DFT results

| crystal | space group | case | method | remark | V/N [Å³ per atom] | experiment |
|---|---|---|---|---|---|---|
| SnHfSi2O8 | P2/m, monoclinic | - | SOGGA | - | 10 | - |
| ZrGeO4 (zirconium orthogermanate) | I4_1/a, tetragonal | (001)-plane biaxial strain: +3% | PBEsol | - | 11 | unstrained ZrGeO4 (I41/a): volume 10.41 Å³/atom (diffraction) |
| CsCl-type potassium hydride | - | (001)-plane biaxial strain: +2.4% | r2SCAN+D4 | - | 20 | unstrained KH (Fm-3m): volume 23.15 Å³/atom (diffraction) |
| Pb5SnTe6 | P-3m1, trigonal | - | GFN1-xTB (tight binding) | - | 29 | - |
| CsCuS | Cmcm | -1.2% uniaxial strain along [010] | PET-OMat-S (machine-learned potential) | - | 34 | - |
| Cs2ZnGeTe4 | I-42m, tetragonal | - | PET-OMat-S (machine-learned potential) | - | 39 | - |
| YScCu2Ga2 | P-3m1, trigonal | - | r2SCAN+D3(BJ)-ATM | - | 18 | - |
| Zr3C2N | P-3m1, trigonal | - | r2SCAN+SOC | - | 13 | - |
| HgTe (mercury(II) telluride) | F-43m, cubic | - | r2SCAN | - | 36 | volume 33.70 Å³/atom (diffraction) |
| CoAl7 | P2/m, monoclinic | - | optB88-vdW | - | 15 | - |
| rock-salt scandium monoarsenide | - | - | LDA | - | 19 | volume 20.39 Å³/atom (diffraction) |
| Cu2In2SnSb | P-4m2 | - | MACE-MPA-0 (machine-learned potential) | - | 23 | - |
| anatase-type TaNO | - | (001)-plane biaxial strain: -1.5% | r2SCAN | - | 13 | unstrained TaNO (P21/c): volume 10.66 Å³/atom (diffraction) |
| PbCdSn2Sb4 | I-4, tetragonal | (001)-plane biaxial strain: +1.6% | LDA | - | 36 | - |
| ordered NaBa0.25Sr0.75As | P-43m, cubic | - | r2SCAN+SOC | - | 32 | - |
| PtNi | R-3m, rhombohedral | - | r2SCAN | - | 13 | - |
| RbKS | F-43m, cubic | - | PBEsol | - | 35 | - |
| LaAuMn2 | R3m, rhombohedral | - | HSE06 | not the ground state | 24 | - |
| LuSF | P4/nmm, tetragonal | - | GAM | - | 16 | LuSF (R-3m): volume 18.72 Å³/atom (diffraction) |
| AsSeCl | C2/m, monoclinic | - | HSE06+D3(BJ) | - | 24 | - |
| MgW2Si2 | P4/mbm, tetragonal | - | PET-OMat-S (machine-learned potential) | - | 15 | - |
| chalcopyrite zinc germanium diarsenide | - | - | LDA | - | 22 | volume 22.40 Å³/atom (diffraction) |
| LaTa2Ir2 | Fmmm | - | r2SCAN | - | 21 | - |
| MgBeZn2S4 | P3m1 | - | SevenNet-0 (machine-learned potential) | - | 20 | - |
| PbSnSe2 | P4/mmm, tetragonal | - | r2SCAN | - | 28 | - |
| YAlSi | I41md | - | r2SCAN | - | 20 | YAlSi (Cmcm): volume 19.57 Å³/atom (diffraction) |
| Sc2HfCu | P4/mmm | +0.5% uniaxial strain along [001] | MACE-MPA-0 (machine-learned potential) | - | 20 | - |
| TaW3 | P4/mmm, tetragonal | - | SOGGA | - | 16 | - |
| ordered In0.6Al0.4P0.6As0.4 | R3m, rhombohedral | - | PET-MAD-S 1.6 (machine-learned potential) | - | 25 | - |
| Cr3Ga | Fm-3m, cubic | - | HSE12 | - | 15 | Cr3Ga (Pm-3n): volume 12.58 Å³/atom (diffraction) |
| TiAuAl | F-43m, cubic | - | LAK | - | 19 | - |
| Pb4SnTe5 | R-3m, rhombohedral | - | r2SCAN | - | 34 | - |